DFT results

[GW (G0W0@PBEsol)] alpha-CuGaO2: theoretical minimum vertical band gap = 3.101 eV [experimental value: CuGaO2 (Pna21): optical gap 1.47 eV (at an unstated temperature, by diffuse reflectance, on a powder)]
[RS-DDH] rhombohedral Pb2SnBr6 (lead tin bromide) in R-3m, at 4 GPa: theoretical minimum vertical band gap = 2.930 eV